DFT results

In2PSb in P21/m, (001) surface, 10.8 Å film by HSE06 -> computed band gap 0.00 eV
Na2LaTlI6 in R3, neutral Na vacancy (site 2 of 2), 30-atom cell by r2SCAN -> computed largest E$_{g}$ near the Fermi energy 2.748 eV, computed energy gap between occupied and unoccupied states 0.097 eV
delafossite PdCoO$_{2}$ in R-3m, carbon at the oxygen position, 1 in every 14 substituted by PBEsol -> electronic density of states near the Fermi level (within about 0.4 eV) 0.458 states/eV per atom, spin polarization P close to the Fermi level -9.75 %, cell spin magnetic moment 1.401 Bohr magnetons, maximum spin magnetic moment on a single atom 0.331 Bohr magnetons
La$_{2}$Pt$_{3}$InGa$_{4}$ in C222, cadmium at the gallium position (site 1 of 3), 1 in every 12 substituted by r2SCAN -> substitution energy E$_{sub}$ 1.13 eV
RbCu$_{4}$Se$_{3}$ in P4/mmm, cadmium at the copper position, 1 in every 16 substituted by vdW-DF3-opt2 -> electronic density of states near the Fermi level (within about 0.4 eV) 0.396 states/eV per atom
Lu$_{2}$Pt (010) in Pnma, film thickness 9.2 Å by N12 -> electron work function 2.94 eV
AgCu$_{5}$ (110) in P4/mmm, film thickness 5.6 Å by r2SCAN+SOC (remark: doubtful: it includes the strain energy of another functional's geometry) -> surface energy 1.50 J m⁻²
MgZnSe$_{2}$ in Pm by r2SCAN -> mean atomic volume 24.5 Å3/atom
Y$_{2}$Ge$_{3}$N$_{4}$O$_{3}$, (100)-oriented film, about 8 Å thick, orientation given in the ordered crystal's axes, with arsenic in place of the outermost nitrogen by r2SCAN -> CBM depth below vacuum 5.09 eV
Ti$_{5}$In$_{2}$Bi (100) in I4/mmm, film thickness 4.2 Å by HSE06 -> electronic density of states near the Fermi level (within about 0.2 eV) 0.554 states/eV per atom
TiS$_{3}$ (titanium trisulphide) in P2$_{1}$/m, germanium at the sulfur position (site 2 of 3), 1 in every 24 substituted by DSH -> computed largest E$_{g}$ near the Fermi energy 0.560 eV; vs measured: undoped TiS3 (P21/m): band gap 1.07 eV (optical absorption)
V2MoGe6 in C222, neutral V-on-Ge antisite (next to 5 Ge, 3 Mo and 2 V), 36-atom cell by r2SCAN -> average outward movement of the atoms coordinating the defect site -0.036 Å, max. displacement of host atoms 0.097 Å
Sc$_{2}$SbTe (110) in P4/mmm, film thickness 8.7 Å by r2SCAN+SOC -> electron work function 3.47 eV
Hf$_{5}$RuRh$_{4}$ in P4/mmm by PET-MAD-S 1.6 (machine-learned potential) -> mean atomic volume 17.3 Å3/atom
Ba$_{3}$Pd$_{3}$Cu, (001)-oriented film, about 15 Å thick, orientation given in the ordered crystal's axes, with zinc in place of the outermost palladium by optB88-vdW -> electronic density of states near the Fermi level (within about 0.2 eV) 0.606 states/eV per atom
NbPtS3Se in Pm by GFN1-xTB (tight binding) (remark: doubtful: it relaxed to a cell whose proportions differ from the given one's by over 8%) -> mean atomic volume 17.1 Å3/atom
PdAu in C2/m, neutral gold-on-palladium antisite defect, gold-rich, 36 atoms/cell by r2SCAN -> ΔE$_{f}$ -0.23 eV
Ba$_{4}$Mo$_{2}$S$_{7}$O in C2/m by PBEsol+DMFT -> largest screened d-shell local moment in the paramagnetic phase 0.830 Bohr magnetons, max. d-shell μ$_{inst}$ 1.950 Bohr magnetons, mass enhancement m*/m 1.757
Y$_{2}$PtTe (11-20) in R-3m, film thickness 6.1 Å by HSE06 -> CBM depth below vacuum 3.11 eV
RbK2P in Fm-3m, (110) surface, 8.4 Å film by HISS -> computed direct band gap 0.718 eV
HfZrV$_{4}$ in F-43m, neutral hafnium vacancy, 24-atom supercell by HSE06 -> electronic density of states near the Fermi level (within about 0.4 eV) 0.931 states/eV per atom
TaMo$_{3}$Ge$_{4}$Si$_{4}$ in Pm by HSE06 -> E$_{f}$ -0.33 eV/atom
L21 CrCo$_{2}$Ga by PBEsol+DMFT -> largest screened d-shell local moment in the paramagnetic phase 2.431 Bohr magnetons, max. d-shell μ$_{inst}$ 2.961 Bohr magnetons
V$_{2}$MoPd (110) in P4/mmm, film thickness 4.3 Å by HSE12s+SOC (remark: doubtful: it includes the strain energy of another functional's geometry) -> surface energy 2.04 J m⁻²
HfNb$_{2}$Si$_{2}$ (100) in P4/mbm, film thickness 6.8 Å by HSE06 (remark: doubtful: it includes the strain energy of another functional's geometry) -> surface energy 2.88 J m⁻²
Sc$_{3}$AsTe$_{3}$ (010) in P2$_{1}$/m, film thickness 9.9 Å by r2SCAN+SOC (remark: doubtful: it includes the strain energy of another functional's geometry) -> surface energy 0.72 J m⁻²
MgHf$_{2}$C in R-3m by PBEsol -> elastic stiffness c13 34.89 GPa, elastic stiffness c33 171.5 GPa, elastic stiffness c44 23.18 GPa, Hill-averaged Poisson ratio 0.318, longitudinal wave speed c$_{L}$ in a polycrystal 4.113 km s⁻¹, transverse elastic wave velocity in the polycrystal 2.125 km s⁻¹
TiMo$_{3}$S$_{6}$Se$_{2}$ in Pmm2, neutral molybdenum vacancy (next to 6 S), 24-atom supercell, referenced to the pure elements by mBEEF (remark: doubtful: it includes the strain energy of another functional's geometry) -> ΔE$_{f}$ 4.17 eV
RbHS (rubidium bisulfide) in R3m, (11-20) facet, film thickness 7.7 Å by HSE06 -> valence band maximum below the vacuum level 5.20 eV
RhCu2Zn5 in C2/m, neutral Rh-on-Zn antisite (next to 4 Cu, 2 Rh and 6 Zn), 32-atom cell by r2SCAN -> average outward movement of the atoms coordinating the defect site 0.007 Å, max. displacement of host atoms 0.160 Å
V$_{4}$C$_{3}$ in Cmmm, neutral vanadium vacancy (4-fold site), 28-atom supercell by LDA -> electronic density of states near the Fermi level (within about 0.4 eV) 0.595 states/eV per atom
MgLa$_{3}$Al, (001)-oriented film, thickness ≈ 11 Å, indexed as {110} in the underlying tetragonal cell, Lu substituted for the outermost La by WC -> electronic density of states near the Fermi level (within about 0.2 eV) 1.062 states/eV per atom